Simulation summary

crystal	space group	case	theory	remark	result	observed
Zr4FeCu3	P4/mmm, tetragonal	-	r2SCAN	-	electronic density of states near the Fermi level (within about 0.2 eV) 0.698 states/eV per atom; DOS spin polarization near EF -8.87 %; shear modulus (VRH average) 38.13 GPa; Hill-averaged Young's modulus 103.7 GPa; C11 182.0 GPa; C12 89.23 GPa	-
Au4Ga3Sb3	P3m1, trigonal	-	WC	-	electronic density of states near the Fermi level (within about 0.2 eV) 0.383 states/eV per atom	-
CuSnBi2	I-42d, tetragonal	-	r2SCAN	-	formation energy 0.2 eV atom⁻¹	-
Au3In	Pmmn	+2.25% biaxial strain in the (001) plane	PBEsol	doubtful	strain energy 6.712 meV atom⁻¹	-
Magnéli phase V9O17	-	+0.75% biaxial strain in the (001) plane	PBEsol	-	mean atomic volume 10 Å³/atom	unstrained V9O17 (P-1): volume = 9.96 Å³/atom (diffraction)
Zr2FeRh	P4/mmm, tetragonal	-	mBEEF	doubtful: it includes the strain energy of another functional's geometry	formation energy -0.6 eV atom⁻¹	-
Ta4Ru2NiAl9	P4mm	-	PBEsol	-	bulk modulus 165 GPa	-
Ge7C	Pmm2, orthorhombic	-	r2SCAN	-	mean atomic volume 20 Å³/atom	-